According to PBEsol, TaAl (P4/mmm) (remark: without LO-TO splitting) has a maximum zone-center phonon frequency (no LO-TO splitting) of 302 cm⁻¹.

According to PBEsol, AlB2-type NbB2 has a heat of formation of -0.79 eV per atom. Experiment gives it a formation enthalpy of -181 kJ/mol (298 K, direct synthesis calorimetry).